AlSb2S2Br5 (P-1) / r2SCAN+D4 / volume 33.4 Å³ per atom
trigonal TiVSb (P-3m1) / PBE / volume 17.4 Å³ per atom
Ba2BiAcO6 (Fm-3m) / r2SCAN / volume 18.1 Å³ per atom
trigonal Eu2Bi2Te2S3 (P-3m1) / r2SCAN+D3 / volume 29.1 Å³ per atom
rhombohedral NiV(BO3)2 (R-3) / r2SCAN+U / volume 8.8 Å³ per atom
orthorhombic SrCr2O4 (Cmcm) / r2SCAN+U / volume 11.0 Å³ per atom; vs experimental value: SrCr2O4 (Pmmn): volume 12.51 Å³/atom (diffraction)
orthorhombic V2O5 (Fdd2) / r2SCAN / volume 19.9 Å³ per atom; vs experimental value: V2O5 (Pmmn): volume 12.91 Å³/atom (diffraction)
In2Th3I14 (C2) / r2SCAN+rVV10 / volume 41.0 Å³ per atom
rhombohedral Mg9Bi10 (R3m) / r2SCAN+rVV10 / volume 29.7 Å³ per atom
skutterudite EuRu4Sb12 / r2SCAN / volume 24.0 Å³ per atom
tetragonal BaEuNb2O6 (P4/mmm) / r2SCAN / volume 13.4 Å³ per atom
monoclinic Cs2FeO3 (C2/c) / r2SCAN / volume 19.2 Å³ per atom
hexagonal CsCd2Zn2Sb3 (P6_3/mmc) / r2SCAN+rVV10 / volume 30.6 Å³ per atom
hexagonal TlFeO3 (P6_3/mmc) / r2SCAN / volume 12.5 Å³ per atom; vs experimental value: TlFeO3 (Pnma): volume 11.28 Å³/atom (diffraction)
orthorhombic FeF3 (Cmmm) / r2SCAN+U / volume 15.5 Å³ per atom; vs experimental value: FeF3 (R-3c): volume 12.98 Å³/atom (diffraction)
orthorhombic TaCoP (Pnma) / r2SCAN / volume 12.5 Å³ per atom